[SevenNet-l3i5+D3(BJ) (machine-learned potential)] CdSbO2F (P21/m, No. 11), uniaxial strain ε = +2% along [010]: cell volume per atom = 15.6 Å3/atom
[TM] Sb2O5 (Pbam): cell volume per atom = 12.3 Å3/atom [measured: Sb2O5 (C2/c): volume 11.37 Å³/atom (diffraction)]
[DFT (PBE)] intermetallic HfZr3Co2 (Fd-3m, No. 227): cell volume per atom = 18.5 Å3/atom
[SevenNet-l3i5 (machine-learned potential)] intermetallic Fe2Co4AlGa (P4/nmm, No. 129): cell volume per atom = 11.7 Å3/atom
[MEAM (force field)] intermetallic Mn3Fe (P63/mmc, No. 194): cell volume per atom = 12.2 Å3/atom
[DFT (r2SCAN)] sodium bismuth zirconium oxide (NaBiZr2O6) (C2/m, No. 12): cell volume per atom = 16.5 Å3/atom
[hybrid DFT (HSE06)] SnZn2Ag4SiO8 (P1, No. 1): cell volume per atom = 14.2 Å3/atom
[DFT (r2SCAN)] intermetallic NbCo4Pt (F-43m, No. 216), +1.5% biaxial strain parallel to (001) (remark: doubtful): cell volume per atom = 12.8 Å3/atom
[PET-OMAD-S (machine-learned potential)] zirconium hafnium aluminum nitride (Zr4HfAlN6) (C2/m, No. 12), -1% biaxial strain parallel to (001): cell volume per atom = 12.4 Å3/atom
[hybrid DFT (HSE06)] intermetallic NbIr4Al (F-43m, No. 216): cell volume per atom = 15.7 Å3/atom
[SOGGA] AgSrTeF (P4/nmm, No. 129): cell volume per atom = 21.6 Å3/atom
[DFT (PBEsol)] VWB4 (Pmmm): cell volume per atom = 8.2 Å3/atom
[PET-OMat-S (machine-learned potential)] sodium scandium telluride (NaScTe2) (R-3m, No. 166): cell volume per atom = 29.4 Å3/atom
[SevenNet-0 (machine-learned potential)] intermetallic Nb7Rh6 (R-3m, No. 166): cell volume per atom = 16.5 Å3/atom
[hybrid DFT (HSE06)] intermetallic Ta2WAl (P4/mmm, No. 123): cell volume per atom = 16.7 Å3/atom
[LAK] intermetallic Cr3Sn (Pm-3n, No. 223): cell volume per atom = 13.9 Å3/atom